{"formula": "alpha′-InAg3", "case": "biaxially strained by -0.5% in the (001) plane", "xc": "MACE-MPA-0 (machine-learned potential)", "volume [Å³ per atom]": 18.9, "observed": "unstrained InAg3 (Pm-3m): volume = 17.79 Å³/atom (diffraction)"}
{"formula": "RhMoNbTi", "sg": "F-43m", "xc": "r2SCAN meta-GGA", "elastic constant C44 [GPa]": 73.36, "Drude plasma energy (mean over directions) [eV]": 4.020, "resistivity times mean free path, ρλ (mean over directions) [10⁻¹⁶ Ω m²]": 15.11, "Poisson's ratio (Hill average)": 0.309, "longitudinal speed of sound in a polycrystal [km/s]": 6.159, "transverse speed of sound in a polycrystal [km/s]": 3.235}
{"formula": "TiSiC2", "sg": "P-4m2", "xc": "r2SCAN meta-GGA", "remark": "doubtful: it includes the strain energy of another functional's geometry", "formation energy [eV per atom]": -0.24}
{"formula": "NiSi2", "sg": "Fm-3m", "case": "+4.5% shear strain between [001] and [110]", "xc": "GFN1-xTB (tight binding)", "remark": "without LO-TO splitting", "highest zone-center phonon frequency [cm⁻¹]": 209}
{"formula": "LiAsCl6", "sg": "R-3", "xc": "PET-MAD-S 1.6+D3(BJ) (machine-learned potential)", "elastic constant C44 [GPa]": 11.31, "Poisson's ratio (Hill average)": 0.246, "longitudinal speed of sound in a polycrystal [km/s]": 3.795, "transverse speed of sound in a polycrystal [km/s]": 2.201, "elastic Debye temperature [K]": 260.8}
{"formula": "PtIrSi2", "sg": "P4/mmm", "xc": "DFT-LDA", "density of states within about 0.2 eV of the Fermi level [states/eV per atom]": 0.645, "mean Fermi velocity [10⁵ m/s]": 5.767}
{"formula": "B2 AlRu", "sg": "Pm-3m", "case": "external pressure of 5 GPa", "xc": "PET-OMAD-S (machine-learned potential)", "volume [Å³ per atom]": 12.9, "observed": "AlRu (Pm-3m) at ambient pressure: volume = 13.39 Å³/atom (diffraction)"}
{"formula": "TiTaRu2", "sg": "P4/mmm", "xc": "r2SCAN meta-GGA", "density of states within about 0.2 eV of the Fermi level [states/eV per atom]": 0.702, "mean Fermi velocity [10⁵ m/s]": 3.580, "Drude plasma energy (mean over directions) [eV]": 4.707, "Drude plasma energy (in the basal plane) [eV]": 4.684, "Drude plasma energy (along c) [eV]": 4.753, "resistivity times mean free path, ρλ (mean over directions) [10⁻¹⁶ Ω m²]": 10.29}
{"formula": "L12 Ir3Zr", "case": "biaxially strained by +1.5% in the (001) plane", "xc": "DFT (PBEsol)", "theoretical band gap [eV]": 0.00}
{"formula": "beta1-AlCu3", "xc": "AM05", "volume [Å³ per atom]": 12.0}
{"formula": "wurtzite AlN", "sg": "P63mc", "xc": "DFT (PBEsol)", "elastic Debye temperature [K]": 915.8, "observed": "Debye temperature = 1150 K (298 K)"}
{"formula": "Pt", "sg": "Fm-3m", "xc": "GFN1-xTB (tight binding)", "elastic constant C11 [GPa]": 194.9, "elastic constant C12 [GPa]": 194.0, "elastic constant C44 [GPa]": -32.93, "observed": "C11 = 346.7 GPa (fcc, 298 K), C12 = 250.7 GPa (cubic, single crystal), C44 = 77 GPa (fcc)"}
{"formula": "MoTiN", "sg": "R3m", "case": "in the unit cell of TiMoC", "xc": "MACE-MPA-0 (machine-learned potential)", "remark": "without LO-TO splitting", "highest zone-center phonon frequency [cm⁻¹]": 454}
{"formula": "Ti4CN3", "sg": "Pm-3m", "xc": "revPBE", "remark": "doubtful: it includes the strain energy of another functional's geometry", "energy of mixing from TiC and TiN in the Fm-3m structure [meV/atom]": -23.10}
{"formula": "B1 NaH", "xc": "DFT (PBE)", "volume [Å³ per atom]": 14.2, "observed": "volume = 14.53 Å³/atom (diffraction)"}
{"formula": "wurtzite MgSe", "case": "biaxially strained by -1% in the (0001) plane", "xc": "PW91", "theoretical band gap [eV]": 2.74, "observed": "unstrained MgSe (zinc blende, F-43m): band gap = 4.05 eV (300 K)"}